Simulation summary

HSE06 run on Ge7S5SeTe (R3m) finished: theoretical E_gap = 0.5 eV
OFR2 run on MnF3 (Pm-3m), antiferromagnetic order between adjacent (111) planes (remark: doubtful: it includes the strain energy of another functional's geometry) finished: total energy relative to the ferromagnetically initialized calculation = 384.2 meV per Mn atom
mBEEF run on TiB (Pnma), -2.4% biaxial strain in the (010) plane finished: electronic density of states near the Fermi level (within about 0.2 eV) = 0.452 states/eV per atom
PBEsol run on γ''-NbNi3 (I4/mmm) finished: E_f = -0.3 eV per atom; vs experimental value: NbNi3 (Pmmn): formation enthalpy -127.2 kJ/mol (powder, calorimetry)
GW (G0W0 from PBEsol) run on Cs2SiF6 (Fm-3m), under biaxial strain of -2% in the (111) plane finished: theoretical E_gap = 10.8 eV
r2SCAN+D3(BJ) run on Rb3NaAu2Bi2 (Pm) finished: theoretical E_gap = 0.9 eV
PBEsol run on Mg5HgS4Se2 (P3m1), -4.5% biaxial strain in the (11-20) plane, other dimensions held finished: theoretical E_gap = 1.4 eV
r2SCAN+rVV10 run on HfTiAg10 (I4/mmm), +1% uniaxial strain along [001] finished: electronic density of states near the Fermi level (within about 0.4 eV) = 0.542 states/eV per atom, E(ε) − E(0) = 0.375 meV/atom, uniaxial stress σ (positive in tension) = 0.571 GPa
MACE-MPA-0 (machine-learned potential) run on W2RhNi8 (C2/m) finished: E_f = -0.1 eV per atom
G0W0+BSE run on C2Cl3N (Cmc21), at 3 GPa finished: E_B of the lowest-lying direct exciton = 2.052 eV, optical gap (lowest bright exciton) = 7.012 eV, index of refraction n at a wavelength of 589 nm accounting for electron-hole attraction = 1.710
r2SCAN-L run on Ni2AuZn (I4/mmm) finished: E_f = -0.1 eV per atom
vdW-DF-C09 run on VRu3 (Pm-3m) finished: C44 = 197.4 GPa, Poisson's ratio (Voigt–Reuss–Hill average) = 0.292, speed of sound (longitudinal, polycrystalline) = 6.798 km s⁻¹, transverse elastic wave velocity in the polycrystal = 3.685 km s⁻¹, Debye temperature from elastic constants = 515.8 K
rVV10 run on C4H7I2NS2 (Cc), at 10 GPa finished: lowest zone-center optical phonon frequency (negative if imaginary) = 47.34 cm^-1
AM05 run on MnPt4Ni4 (I4/mmm) finished: magnetic moment = 0.7 μB per atom
HSE06 run on Hg6SSe2Te3 (Pmm2) finished: theoretical E_gap = 0.0 eV
PET-MAD-S 1.6 (machine-learned potential) run on Ti3Mo (Cmcm) (remark: doubtful: it relaxed to a cell whose proportions differ from the given one's by over 8%) finished: atomic volume = 17 A^3/atom
PET-OMat-S (machine-learned potential) run on HfZr4Zn (P4/mmm) finished: C44 = 57.82 GPa, Poisson's ratio (Voigt–Reuss–Hill average) = 0.310, speed of sound (longitudinal, polycrystalline) = 4.290 km s⁻¹, transverse elastic wave velocity in the polycrystal = 2.252 km s⁻¹, Debye temperature from elastic constants = 269.0 K
PBEsol run on TaPt6Sb (P4/mmm) finished: E_f = -0.4 eV per atom
PBEsol run on ScNbN2 (P3m1) finished: E_f = -1.7 eV per atom
GAM run on Mg2Ni2Si3 (C2/m) finished: electronic density of states near the Fermi level (within about 0.2 eV) = 0.282 states/eV per atom
rev-vdW-DF2 run on GeSbTe3 (P21/m), +2.25% shear, axes [010] and [100] finished: E(ε) − E(0) = 0.486 meV/atom, stress in shear = 0.237 GPa
GW (G0W0 from r2SCAN) run on chalcopyrite CuGaS2 (I-42d), -0.75% uniaxial strain along [100] finished: theoretical min. direct gap = 1.684 eV; vs experimental value: unstrained CuGaS2 (chalcopyrite, I-42d): band gap 2.43 eV
PET-OMat-S (machine-learned potential) run on YFeIn5 (P4/mmm) (remark: not the ground state) finished: G_H = 30.55 GPa, polycrystalline Young's modulus (Hill) = 75.65 GPa, C11 = 86.75 GPa, C12 = 17.81 GPa, C13 = 33.96 GPa, C33 = 91.11 GPa
MS-PBEl run on NbRuCoIr (F-43m) finished: E_f = 0.0 eV per atom